DFT results

r2SCAN meta-GGA gives Cr2Ti4SiC5 (P63/mmc, hexagonal) a volume of 10.5 Å³ per atom. r2SCAN meta-GGA predicts that cubic perovskite SrCrO3 (Pm-3m) (no spin) has a volume of 10.8 Å³ per atom. r2SCAN meta-GGA predicts that SnAuO3 (Cmmm, orthorhombic) has a volume of 13.2 Å³ per atom. r2SCAN meta-GGA gives NbC6 (P6/mmm, hexagonal) a density of 4.37 g/cm³, an energy above competing phases of 533 meV/atom, a cohesive energy of 7.10 eV/atom and a states at Fermi level of 0.20 per eV per atom. r2SCAN meta-GGA predicts that MnPr2TlTe5 (P2/c, monoclinic) has a density of 6.56 g/cm³, an energy above competing phases of 62 meV/atom and a states at Fermi level of 0.07 per eV per atom. r²SCAN+rVV10 predicts that Nb2CeSb4 (Pbcm, orthorhombic) has a density of 7.67 g/cm³, an energy above competing phases of 127 meV/atom, a cohesive energy of 4.67 eV/atom and a states at Fermi level of 0.47 per eV per atom. r²SCAN+rVV10 gives Ni4AlPSe4 (P63mc) a volume of 17.3 Å³ per atom. r²SCAN+U predicts that FeCsO2 (Ima2, orthorhombic) has a density of 4.87 g/cm³ and an energy above competing phases of 7 meV/atom. r²SCAN+U gives RuNi2Mg2Li3O8 (Fmm2, orthorhombic) an energy above competing phases of 22 meV/atom. r²SCAN+rVV10 gives Sn2CdAs2 (I41/amd, tetragonal) a bulk modulus of 53 GPa. an optimally tuned hybrid predicts that TiLi8P4 (P42mc, tetragonal) has a theoretical band gap of 1.87 eV. derived from the RPA on the volume (on r²SCAN's orbitals) predicts that Sn3Co2Mn (Cmmm, orthorhombic) has a density by the RPA of 8.34 g/cm³. Measurements on V2O5 (Pmmn) find a volume of 12.65 Å³/atom (diffraction). r²SCAN+rVV10 predicts that V2O5 (P1) (no spin) has a volume of 11.3 Å³ per atom. PBEsol+DMFT at 600 K with a fixed double counting gives In5Mn7Ta8 (Pmmm, orthorhombic) a magnetic ions' share of the states at the poorer edge of the gap by DMFT, taken as 0 if there is no gap or a wide band sets it of 0.00 %. r²SCAN+rVV10 predicts that WAlLa2N5 (Ima2, orthorhombic) has a magnetic moment of 0.00 μB per atom. r²SCAN+U predicts that MgTiB2O6 (R-3, rhombohedral) has a theoretical band gap of 3.50 eV. r²SCAN+rVV10 gives Bi3Sn2Cu (P-3m1, trigonal) a density of 8.12 g/cm³, an energy above competing phases of 178 meV/atom, a cohesive energy of 2.94 eV/atom and a states at Fermi level of 0.26 per eV per atom. r²SCAN+rVV10 gives RhFeLa2Te6 (P2/c, monoclinic) a formation energy of -0.95 eV per atom. r²SCAN+U predicts that Ni2P2O7 (P-31m, trigonal) has a formation energy of -2.07 eV per atom. r²SCAN+rVV10 predicts that GaGeBi2 (Pm, monoclinic) has a formation energy of 0.05 eV per atom. optB86b-vdW gives Mg2Ge2Te3 (R-3m, rhombohedral) a density of 4.91 g/cm³, an energy above competing phases of 65 meV/atom and a states at Fermi level of 0.11 per eV per atom. r²SCAN+U predicts that the (11-21) surface of MnHfO3 (P63cm) (remark: may be polar) has a surface energy of 1.32 J/m². r²SCAN+rVV10 gives Pb2S (Pmmn, orthorhombic) a magnetic moment of 0.00 μB per atom. r2SCAN meta-GGA gives Cu7O3 (C2/c, monoclinic) a volume of 10.9 Å³ per atom. r2SCAN meta-GGA gives Pd5Ni (P-6m2, hexagonal) a density of 11.34 g/cm³, an energy above competing phases of 34 meV/atom, a cohesive energy of 4.17 eV/atom and a states at Fermi level of 1.04 per eV per atom. r2SCAN meta-GGA predicts that PdRh3Mn3Hf (R-3m, rhombohedral) has a largest atomic moment of 4.06 μB, a magnetisation of 1.35 T, a size of the spin polarisation at Fermi level of 19 % and a lead of parallel spins over the best other order of 43.6 meV per magnetic atom. r2SCAN meta-GGA predicts that CdLiNaGe (Pnma, orthorhombic) has a density of 4.24 g/cm³, an energy above competing phases of 12 meV/atom, a cohesive energy of 2.16 eV/atom and a states at Fermi level of 0.07 per eV per atom. r2SCAN meta-GGA gives Fe8TaZrHf2 (P3m1, trigonal) a self-consistent anisotropy field in r2SCAN of 0.7 T, a self-consistent magnetic hardness κ in r2SCAN of 0.59, a self-consistent bound on the energy product in r2SCAN of 211 kJ/m³ and a magnetisation μ0M in r2SCAN of 1.03 T. r²SCAN+U+rVV10 gives VSeF2 (P-1, triclinic) a formation energy of -2.19 eV per atom. r²SCAN+rVV10 predicts that MoSb (Pnma, orthorhombic) has a magnetic moment of 0.00 μB per atom. r2SCAN meta-GGA gives PrCs3N2 (C2/m, monoclinic) a density of 2.44 g/cm³, an energy above competing phases of 121 meV/atom and a states at Fermi level of 0.54 per eV per atom. r2SCAN meta-GGA gives BeHfSi (P63/mmc, hexagonal) a volume of 14.0 Å³ per atom.